First-principles data

At the HSE06 level, the point defect Al_Cd in BaCdOSe (P63mc, no. 186) (1 in 8) (remark: doubtful: the k-mesh, or the interpolation on it, may be too coarse) shows a calculated largest gap near EF of 1.981 eV.
At the r2SCAN+D3(BJ) level, the point defect Sr_K in potassium tritelluride (Pnma, no. 62) (1 in 16) shows a calculated largest gap near EF of 0.569 eV and a calculated energy gap between occupied and unoccupied states of 0.000 eV.
According to PBEsol, the point defect Ge_Ga in ZnGaAsS (R3m, no. 160) (1 in 13) has a calculated largest gap near EF of 0.803 eV and a calculated energy gap between occupied and unoccupied states of 0.000 eV.
According to HSE06, Ca4IrO6 (R-3c) has a calculated largest gap near EF of 2.741 eV, a calculated energy gap between occupied and unoccupied states of 0.991 eV and a maximum local spin moment of 0.691 μ_B. As measured, it has an ordered moment of 0.42 μB (for Ir, taking the moments' arrangement from a calculation, at 4 K, by neutron diffraction, on a powder).
At the HSE06 level, In substituting for Mg in Mg2Sn2P3As (C2) (1 in 12) shows a calculated largest gap near EF of 1.704 eV and a calculated energy gap between occupied and unoccupied states of 0.000 eV.
According to HISS, the point defect Re_Ti in tetragonal strontium titanate (1 in 8) (remark: doubtful) has a calculated largest gap near EF of 2.222 eV. When undoped SrTiO3 (perovskite, I4/mcm) is measured, the band gap is 3.22 eV (single crystal, 8 K, photoluminescence).
At the PBEsol level, Si-site vanadium in K2NiF4-type dicalcium silicate (1 in 9) (remark: doubtful) shows a calculated largest gap near EF of 2.037 eV.
According to LAK, the neutral point defect H_i in Ra2MnF6 (P-3m1, no. 164) (27-atom cell) has a calculated largest gap near EF of 2.437 eV and a calculated energy gap between occupied and unoccupied states of 2.437 eV.
According to PBEsol, the point defect Cs_K (next to 4 F and 2 H) in K2HF (P4/mmm, no. 123) (1 in 16) has a calculated largest gap near EF of 3.586 eV and a calculated energy gap between occupied and unoccupied states of 3.586 eV.
According to HSE06, the neutral point defect Vac_S (site 1 of 3) in Ho3CuSiS7 (P63, no. 173) (24-atom cell) has a calculated largest gap near EF of 1.646 eV, a calculated energy gap between occupied and unoccupied states of 1.646 eV, a net spin magnetisation per cell of 24 μ_B and a maximum local spin moment of 3.995 μ_B.
According to HSE06, Sn3PtS7Te (R3m, no. 160) has a calculated largest gap near EF of 1.081 eV and a calculated energy gap between occupied and unoccupied states of 1.081 eV.
At the rMS-RPBEl level, the neutral point defect Zn_Cd (site 2 of 2) in ordered Cd0.5Zn0.5S (Pmm2, no. 25) (24-atom cell) shows a calculated largest gap near EF of 1.819 eV and a calculated energy gap between occupied and unoccupied states of 1.819 eV.
According to HSE06, a neutral Ca vacancy (site 2 of 2) in Ca2SnGeTe4 (P2/m) (32-atom cell) has a calculated largest gap near EF of 1.379 eV.
According to DD-RSH-CAM, Sc2HfSiO7 (Cm, no. 8) has a calculated largest gap near EF of 8.218 eV and a calculated energy gap between occupied and unoccupied states of 8.218 eV.
According to SCAN+rVV10, the point defect Cl_Br in ScBi2S4Br (C2/m, no. 12) (1 in 6) has a calculated largest gap near EF of 2.076 eV and a calculated energy gap between occupied and unoccupied states of 2.076 eV.
According to HSE06, AuGaSe2 (P42/m) has a calculated largest gap near EF of 3.091 eV and a calculated energy gap between occupied and unoccupied states of 3.091 eV.
At the r2SCAN level, W substituting for Sn in Cu2ZnSnS4 (I-42m) (1 in 5) shows a calculated largest gap near EF of 0.207 eV and a calculated energy gap between occupied and unoccupied states of 0.207 eV.
According to HSE06, KMgTlSiTe4 (I222, no. 23) has a calculated largest gap near EF of 2.291 eV and a calculated energy gap between occupied and unoccupied states of 2.291 eV.
According to DD-r2SCANH, the neutral point defect Cl_i in Fr2TaSCl5 (I4mm, no. 107) (36-atom cell) (remark: doubtful) has a calculated largest gap near EF of 3.041 eV and a calculated energy gap between occupied and unoccupied states of 3.041 eV.
According to HISS, the neutral point defect Te_i in MgZn7Se2Te6 (P1, no. 1) (32-atom cell) has a calculated largest gap near EF of 2.397 eV and a calculated energy gap between occupied and unoccupied states of 2.397 eV.
According to DD-RSH-CAM, the point defect Fe_Ni in Rb2NiF4 (I4/mmm, no. 139) (1 in 4) (remark: doubtful) has a calculated largest gap near EF of 6.629 eV.
According to HISS, the neutral point defect Vac_Si (site 5 of 5) in Ti3Si5C8 (Pm, no. 6) (32-atom cell) (remark: doubtful: the cell, or its vacuum, may be too small for this result) has a calculated largest gap near EF of 1.487 eV and a calculated energy gap between occupied and unoccupied states of 1.487 eV.
At the HSE06 level, NaAgN2O4 (Fdd2, no. 43) shows a calculated largest gap near EF of 3.667 eV and a calculated energy gap between occupied and unoccupied states of 3.667 eV.
According to PBEsol, CdZn3S2Se2 (P-4m2, no. 115) has a calculated largest gap near EF of 1.231 eV and a calculated energy gap between occupied and unoccupied states of 1.231 eV.
At the r2SCAN+D3(BJ) level, the point defect Se_Cl in SrH12O6Cl2 (P321, no. 150) (1 in 4) shows a calculated largest gap near EF of 3.137 eV and a calculated energy gap between occupied and unoccupied states of 1.178 eV.
According to r2SCAN+D3(BJ)-ATM, the point defect Cl_O (site 3 of 4) in ordered Sn0.25Ge0.75O2 (P2/m, no. 10) (1 in 32) has a calculated largest gap near EF of 1.705 eV and a calculated energy gap between occupied and unoccupied states of 0.000 eV.
According to HSEsol, MgCr3VS8 (R3m) has a calculated largest gap near EF of 0.909 eV, a calculated energy gap between occupied and unoccupied states of 0.909 eV and a maximum local spin moment of 3.016 μ_B.
According to DSH, the point defect Hf_Sn in cubic perovskite barium stannate (1 in 8) has a calculated largest gap near EF of 4.515 eV and a calculated energy gap between occupied and unoccupied states of 4.515 eV. Experimentally, undoped BaSnO3 (Pm-3m) has a band gap of 3.15 eV (powder, diffuse reflectance).
According to HSE06, the neutral point defect Vac_Mg (next to 2 S and 2 Se) in Mg3Pb3S4Se2 (C2, no. 5) (36-atom cell) has a calculated largest gap near EF of 1.462 eV and a calculated energy gap between occupied and unoccupied states of 0.195 eV.
At the r2SCAN+D3(BJ) level, a substitutional B impurity at the Zn site in cubic Be3ZnSe4 (P-43m) (1 in 8) shows a calculated largest gap near EF of 2.939 eV and a calculated energy gap between occupied and unoccupied states of 0.000 eV.
At the GW (G0W0 from HSE06) level, the neutral point defect Al_La (site 2 of 2) in La2ScAlO6 (R3, no. 146) (30-atom cell) shows a calculated largest gap near EF of 5.850 eV and a calculated energy gap between occupied and unoccupied states of 5.850 eV.
According to HSE06, a neutral Cd vacancy (next to 2 S and 2 Se) in Pb2Cd2SSe3 (P1) (32-atom cell) has a calculated largest gap near EF of 1.166 eV and a calculated energy gap between occupied and unoccupied states of 1.166 eV.